1. trigonal KMgPuCl6 (space group P-31c, #163): r2SCAN+rVV10 volume per atom 29.1 Å³ per atom
2. rhombohedral Sc4RhAgAu2 (space group R-3m, #166): r²SCAN volume per atom 18.8 Å³ per atom
3. orthorhombic CsPrCdSe3 (space group Cmcm, #63): r2SCAN+rVV10 volume per atom 32.8 Å³ per atom [experiment: volume = 32.43 Å³/atom (153 K, diffraction)]
4. orthorhombic ZrAg3In (space group Cmcm, #63): r²SCAN volume per atom 19.0 Å³ per atom
5. orthorhombic Y3CoGe7 (space group Amm2, #38): r²SCAN volume per atom 19.3 Å³ per atom
6. tetragonal La2Ir4PtGe3 (space group P-4m2, #115): r²SCAN volume per atom 18.9 Å³ per atom
7. MgCuAgAu (space group P4/nmm): r²SCAN volume per atom 15.9 Å³ per atom
8. triclinic CuAu2F8 (space group P-1, #2): r2SCAN+rVV10 volume per atom 13.2 Å³ per atom
9. orthorhombic CsNpSbO6 (space group Imma, #74): r²SCAN volume per atom 17.0 Å³ per atom
10. tetragonal Sr2Ag3ZnIn4 (space group P-4m2, #115): r²SCAN volume per atom 25.1 Å³ per atom
11. orthorhombic Fe6CoRh5 (space group Immm, #71): r²SCAN volume per atom 13.1 Å³ per atom
12. orthorhombic V4Mo3Rh (space group Pmmm, #47): r²SCAN volume per atom 14.1 Å³ per atom
13. orthorhombic NiIrGe2 (space group Pmn21, #31): r²SCAN volume per atom 14.6 Å³ per atom
14. orthorhombic Mg8Au2Ge (space group Immm, #71): r²SCAN volume per atom 19.5 Å³ per atom
15. orthorhombic TaFeNiRh (space group Pmmm, #47): r²SCAN volume per atom 13.2 Å³ per atom
16. orthorhombic Zr2As2TeSe (space group Imm2, #44): r²SCAN volume per atom 21.9 Å³ per atom
17. monoclinic NaSi2BO6 (space group C2/c, #15): r²SCAN volume per atom 11.1 Å³ per atom
18. trigonal LiCmCu2P2 (space group P-3m1, #164): r²SCAN volume per atom 15.3 Å³ per atom
19. tetragonal RuPd2Pt9 (space group P4/mmm, #123): r²SCAN volume per atom 15.1 Å³ per atom
20. rhombohedral Cs3Ac3PuO8 (space group R-3m, #166): r2SCAN+U volume per atom 23.4 Å³ per atom
21. YMgPd4Ga2 (space group P4/mmm): r²SCAN volume per atom 16.4 Å³ per atom
22. tetragonal BaMgAlSi2 (space group I-4m2, #119): r²SCAN volume per atom 22.6 Å³ per atom
23. trigonal TlSrScCl6 (space group P-31c, #163): r2SCAN+rVV10 volume per atom 30.8 Å³ per atom
24. orthorhombic Ca3Pt2In (space group Immm, #71): r²SCAN volume per atom 24.4 Å³ per atom